Calculated properties

When Nb2Pd3Pt (Pmm2, #25) is calculated with PET-OMAD-S (machine-learned potential), the shear modulus (Hill average) is 86.41 GPa, the Young's modulus (Hill average) is 228.2 GPa, the Poisson's ratio (Hill average) is 0.321, the longitudinal speed of sound in a polycrystal is 5.088 km/s, the transverse speed of sound in a polycrystal is 2.614 km/s and the elastic Debye temperature is 350.9 K.
When WO3 (Pbcn) (-2% biaxial strain in the (001) plane) is calculated with HSEsol (remark: doubtful), the electron effective mass is 0.38 electron masses. As measured, unstrained WO3 (P21/c) has an electron mass of 0.9 m_e (298 K, approximate value).
We ran MACE-MPA-0 (machine-learned potential) on CoIn2S4 (I-4) and found that its elastic constant C44 is 24.52 GPa, its Poisson's ratio (Hill average) is 0.245, its longitudinal speed of sound in a polycrystal is 3.466 km/s, its transverse speed of sound in a polycrystal is 2.015 km/s and its elastic Debye temperature is 228.9 K.
When C4H4N8O2 (P21/c) (at 1.5 GPa) is calculated with N12-SX, the calculated smallest direct gap is 3.408 eV.
When Ba6P5Sb (P31m, #157) is calculated with BLYP, the hole mass (harmonic mean over directions) is 0.670 m_e.
When Ge2IrPdSi2 (R-3m, #166) is calculated with DFT-r2SCAN, the formation energy is -0.22 eV per atom.
When Cu4Se5Si2Te (Cm, #8) is calculated with PET-MAD-S 1.6 (machine-learned potential) (remark: without LO-TO splitting), the highest zone-center phonon is 427 cm⁻¹.
We ran PET-OMat-S (machine-learned potential) on Au4B (R-3m, #166) (-2.4% biaxial strain in the (0001) plane, other dimensions held) and found that its energy relative to the unstrained cell is 16.33 meV/atom and its mean in-plane stress, positive in tension is -6.966 GPa.
We ran DFT-PBEsol on Al3CoCu8Ti4 (P4/mmm, #123) (-1.6% biaxial strain in the (001) plane) and found that its calculated band gap is 0.00 eV.
When C10H10At2N2Pd (C2/m) is calculated with r2SCAN+rVV10, the mean distance from the At site to its first shell of neighbours is 2.736 Å.
When PtS8TiZr2 (P2/m, #10) is calculated with HSE06+D3, the volume is 21.2 Å³ per atom.
When gallium niobate (P1, #1) (P1 order with 65% unlike pairs) is calculated with DFT-r2SCAN, the density is 4.946 g/cm³, the mean distance to the nearest neighbour is 1.842 Å, the lattice constant a is 6.592 Å, the lattice constant b is 7.230 Å and the lattice constant c is 7.834 Å.
We ran rVV10 on C4H3N3 (Pc, #7) (+4.5% uniaxial strain along [001]) and found that its volume is 10.6 Å³ per atom. Experimentally, unstrained C4H3N3 (Pc) has a volume of 10.74 Å³/atom (158 K, diffraction).
We ran DFT-PBEsol on ferrous sulfide (P-6m2, #187) (at 12 GPa) (remark: not the ground state) and found that its density of states within about 0.2 eV of the Fermi level is 0.961 states/eV per atom, its mean Fermi velocity is 2.569 10⁵ m/s, its spin polarisation near the Fermi level is -46.62 %, its largest spin moment on one atom is 1.781 μB, its magnetocrystalline anisotropy (positive for an easy axis) is 0.345 meV/atom and its magnetocrystalline anisotropy per volume (positive for an easy axis) is 4.710 MJ/m³. Experimentally, FeS (NiAs type, P63/mmc) at ambient pressure has a magnetic anisotropy constant of 0.01 MJ/m³. Experimentally, FeS (P-62c) at ambient pressure has an ordered moment of 3.21 μB (for Fe).
We ran DFT-HSE06 on AlCa2CrF10 (P-1, #2) (at 3 GPa) and found that its largest spin moment on one atom is 2.849 μB.
When Cs2NaZnF6 (Fm-3m) (-0.5% biaxial strain in the (111) plane) is calculated with r2SCAN+SOC, the calculated band gap is 0.00 eV.
When FeNi6Pd (P4/mmm, #123) is calculated with DFT-r2SCAN, the volume is 11.3 Å³ per atom.
We ran HSE06+D3(BJ) on C16H6Cl2N4 (P2_1/c, #14) and found that its calculated band gap is 2.33 eV.
When BeMg3S4 (I-42m, #121) is calculated with DFT-HSE06, the calculated band gap is 4.54 eV.
When Sc2TiZnN (P4/mmm) (-3% uniaxial strain along [001]) is calculated with DFT-r2SCAN, the lattice constant a is 4.397 Å, the lattice constant c is 4.017 Å, the density is 4.644 g/cm³, the mean distance to the nearest neighbour is 2.278 Å, the shortest distance from Ti to its first shell of neighbours is 2.008 Å and the longest distance from Ti to its first shell of neighbours is 2.008 Å.
We ran DFT-HSE06 on AlOZr3 (Cmcm, #63) (+0.5% biaxial strain in the (001) plane) and found that its volume is 17.2 Å³ per atom.
We ran DFT-r2SCAN on Al4As3Sb (R3m, #160) (-2% uniaxial strain along [0001]) and found that its volume is 24.2 Å³ per atom.
We ran DFT-r2SCAN on AgAlNi2Te4 (I-42m, #121) (on the lattice of AgZn2AlTe4) and found that its bulk modulus is 33 GPa.
When AuRuZr4 (P4/mmm, #123) is calculated with DFT (LDA), the calculated band gap is 0.00 eV.